| Crystal | Symmetry | Case | Theory | Result | lab value |
|---|---|---|---|---|---|
| CsF₃Ge | R3c | - | LDA | reciprocal of the direction-averaged inverse hole effective mass 1.248 mₑ | - |
| AlB₄Mn₂Mo | Pmmm | - | LDA | net magnetic moment μ 0.22 μ_B/atom | - |
| Cr4AgZnS8 | F-43m | - | PET-OMat-S (machine-learned potential) | longitudinal sound velocity v_l (polycrystalline) 5.511 km/s; v_t (polycrystal) 2.800 km/s; Debye temperature from elastic constants 354.0 K | - |
| Cl₅K₂MoO | I4mm | -3% [100] uniaxial strain, lateral dimensions fixed | HSE06 | calculated band gap E_g 2.50 eV | - |
| F₆FeRb | R-3 | - | PBEsol | Debye temperature from elastic constants 200.8 K | - |
| Al₂InSb₃ | Imm2 | under +1.5% shear between [010] and [100] | mBJ | reciprocal of the direction-averaged inverse hole effective mass 0.201 mₑ | - |
| AgInS₂ | R-3m | - | PBEsol | V/N 19.2 Å³ per atom | volume 19.76 Å³/atom (diffraction) |
| Co₆PdPt | P4/mmm | uniaxial strain ε = +3.6% along [110] | LDA | calculated band gap E_g 0.00 eV | - |